Task: estimate the GGA-PBEsol result for tetragonal HfNi2Si2 (I4/mmm, tetragonal) (biaxially strained by +1% in the (100) plane).
Answer: volume 13.3 Å³ per atom

Task: estimate the GGA-PBE result for rokühnite (H4FeO2Cl2).
Answer: volume 13.1 Å³ per atom
When it is measured, the volume is 12.57 Å³/atom (diffraction).